[rSCAN] L10 FeNi [P4/mmm]: net magnetic moment = 1.75 μB per atom [measured: Fe0.5Ni0.5 (alloy, Fm-3m): saturation moment per atom = 1.65 μB (magnetisation)]
[DFT (PBEsol)] AlCoNi intermetallic [I4mm]: net magnetic moment = 0.24 μB per atom
[DFT (PBE)] AuCo₄In₃ intermetallic [P6̄m2]: net magnetic moment = 0.85 μB per atom
[PBE+U] Na₄Cu₃NiF₁₂ (sodium copper nickel fluoride) [Im3̄m]: net magnetic moment = 0.05 μB per atom
[DFT (PBEsol)] BaSr₂Ru₃O₉ (barium strontium ruthenium oxide) [P4/mmm]: net magnetic moment = 0.36 μB per atom
[DFT (PBEsol)] Y₂NiAlO₆ (yttrium nickel aluminum oxide) [R3̄], +2% equibiaxial strain in (0001): net magnetic moment = 0.10 μB per atom
[PBE+U] Co₂Cs₂As₂O₇ [Cm]: net magnetic moment = 0.00 μB per atom
[r2SCAN meta-GGA] cubic RuCaO₃, lattice parameters set to SrRuO₃ values (remark: doubtful): net magnetic moment = 0.45 μB per atom
[PW91] wolframite-type WNiO₄, -1.5% equibiaxial strain in (001): net magnetic moment = 0.33 μB per atom
[DFT-LDA] Mn₃CoNi₄ intermetallic [Cmmm]: net magnetic moment = 1.75 μB per atom
[DFT (PBEsol)] HfZrVGeO8 [I-4]: net magnetic moment = 0.08 μB per atom
[DFT (PBEsol)] CoO (cobalt oxide) [R3m], -3% (0001) biaxial strain, out-of-plane dimension fixed (remark: doubtful: the cells may differ in a second way, such as a distortion that only some of them made, so their differences needn't come from the stated change): net magnetic moment = 0.00 μB per atom